{"compound": "Co2AlO4", "space_group": "Imma", "method": "r2SCAN", "calculated direct band gap [eV]": 1.18}
{"compound": "FeNb2O6", "space_group": "#60", "measured": "band gap = 2.08 eV (columbite, Fe2+ to Nb5+ charge transfer), optical gap = 2.08 eV (columbite, Fe2+ to Nb5+ charge-transfer transition)", "method": "HSE06", "calculated direct band gap [eV]": 2.00, "calculated Eg (with SOC) [eV]": 1.99}
{"compound": "GeO6TeZn", "space_group": "#149", "method": "HSE06", "calculated direct band gap [eV]": 4.14}
{"compound": "HgS2Zr", "space_group": "#164", "method": "HSE06", "calculated direct band gap [eV]": 0.62}
{"compound": "As2CoCu2O8", "space_group": "#2", "method": "r2SCAN+U", "calculated direct band gap [eV]": 1.38}
{"compound": "Ag2MoO4", "space_group": "#227", "measured": "optical gap = 3.38 eV (the highest of five samples, the lowest being 3.30 eV, at an unstated temperature, by diffuse reflectance, on a powder), density = 6.18 g/cm³", "method": "HSE06", "calculated direct band gap [eV]": 3.65, "density [g/cm^3]": 6.03, "decomposition energy (negative if stable) [meV/atom]": -33}
{"compound": "Ca5O6V", "space_group": "#12", "method": "HSE06", "calculated direct band gap [eV]": 3.19}
{"compound": "ZnIn2GeN4", "space_group": "Pmn21", "method": "HSE06", "calculated direct band gap [eV]": 1.71}
{"compound": "AsNaS2", "space_group": "#14", "measured": "band gap = 2.23 eV", "method": "HSE06", "calculated direct band gap [eV]": 2.14}
{"compound": "cubic MoF6", "space_group": "Im-3m", "method": "HSE06", "calculated direct band gap [eV]": 6.17}
{"compound": "MgZnS2", "space_group": "Pna21", "method": "r2SCAN+rVV10", "calculated direct band gap [eV]": 3.48}
{"compound": "BaMg2Sb2", "space_group": "#164", "method": "HSE06", "calculated direct band gap [eV]": 2.14}
{"compound": "Mg4O9V2", "space_group": "#165", "method": "HSE06", "calculated direct band gap [eV]": 3.56}
{"compound": "C2MgO6Pb", "space_group": "#148", "method": "HSE06", "calculated direct band gap [eV]": 5.98}
{"compound": "AlPSeZn", "space_group": "#160", "system": "spin polarisation off", "method": "HSEsol", "calculated direct band gap [eV]": 2.86, "density [g/cm^3]": 3.96}
{"compound": "Cd3HgS4", "space_group": "#215", "method": "HSE06", "calculated direct band gap [eV]": 1.66, "calculated Eg (with SOC) [eV]": 1.65}